When ZnS in P6_3mc, #186 (under biaxial strain of +1.6% in the (0001) plane) is calculated with GGA-PBEsol, the cell volume per atom is 19.6 A^3/atom. As measured, unstrained ZnS (16-layer polytype, P63mc) has a volume of 19.78 Å³/atom (diffraction).

We ran optB88-vdW+U on Sr2TiSnO6 in P4/mmm and found that its cell volume per atom is 13.0 A^3/atom.

When Pd is calculated with GGA-PBE, the cell volume per atom is 15.3 A^3/atom. Measurements on it find a volume of 14.71 Å³/atom (diffraction).

When Zn2STe in P3m1, #156 is calculated with Stillinger-Weber (force field), the cell volume per atom is 24.1 A^3/atom.

When SrMnSbF in P4/nmm, #129 (uniaxial strain ∥ [001]: +3%) is calculated with GGA-PBEsol, the cell volume per atom is 21.0 A^3/atom.

When Mo4SSe7 in Pm, #6 is calculated with GFN1-xTB (tight binding) (remark: doubtful: it relaxed to a cell whose proportions differ from the given one's by over 8%), the cell volume per atom is 20.0 A^3/atom.

We ran GGA-PBE on TaW2Mo2C5 in P3m1, #156 and found that its cell volume per atom is 10.7 A^3/atom.

When ZrSi3O8 in C2/m, #12 is calculated with r²SCAN, the cell volume per atom is 8.9 A^3/atom.

When AgHgIn6 in P-6m2 is calculated with PET-MAD-S 1.6 (machine-learned potential) (remark: doubtful: it relaxed to a cell whose proportions differ from the given one's by over 8%), the cell volume per atom is 24.4 A^3/atom.

We ran PET-OMat-S (machine-learned potential) on BaSnS2 in P21/c and found that its cell volume per atom is 31.0 A^3/atom. As measured, it has a volume of 28.57 Å³/atom (diffraction).

We ran MACE-MPA-0 (machine-learned potential) on CsRbMg2Cl6 in P-6m2, #187 (under biaxial strain of -1% in the (0001) plane) and found that its cell volume per atom is 28.7 A^3/atom.

We ran r²SCAN on SnTe2O6 in Pa-3, #205 and found that its cell volume per atom is 17.1 A^3/atom.

When RuPt2Ni in P4/mmm, #123 is calculated with PET-OMAD-S (machine-learned potential), the cell volume per atom is 13.5 A^3/atom.

When Pt4P7Sb in R3, #146 is calculated with MACE-MPA-0 (machine-learned potential), the cell volume per atom is 16.8 A^3/atom.

We ran LDA on YTaSe4 in C2/c, #15 and found that its cell volume per atom is 23.3 A^3/atom.

When Sc2BiFeO6 in Cm is calculated with GGA-PBEsol, the cell volume per atom is 17.0 A^3/atom.

When In2Al5As7 in I-4m2, #119 is calculated with PET-MAD-S 1.6 (machine-learned potential), the cell volume per atom is 24.4 A^3/atom.

We ran CHGNet 0.3.0 (machine-learned potential) on C1b NiMnSb (uniaxial strain ∥ [001]: -1.2%) and found that its cell volume per atom is 17.3 A^3/atom. In the lab, unstrained NiMnSb (F-43m) shows a volume of 17.35 Å³/atom (diffraction).

When Cd2SnGeAs4 in Fmm2, #42 is calculated with GGA-PBEsol, the cell volume per atom is 26.6 A^3/atom.

We ran PET-OMat-S (machine-learned potential) on CoNi7Si4 in P-3m1, #164 and found that its cell volume per atom is 10.9 A^3/atom.

When PbSiSb2 in R3m, #160 is calculated with rev-vdW-DF2, the cell volume per atom is 35.1 A^3/atom.

When In4Te2SeS in Fmm2, #42 (under an applied pressure of 4 GPa) is calculated with GGA-PBE, the cell volume per atom is 26.8 A^3/atom.

We ran rev-vdW-DF2 on TaHf3Se2Te6 in P3m1 and found that its cell volume per atom is 28.0 A^3/atom.

When AlBN2 in Pmmn, #59 is calculated with rev-vdW-DF2, the cell volume per atom is 9.5 A^3/atom.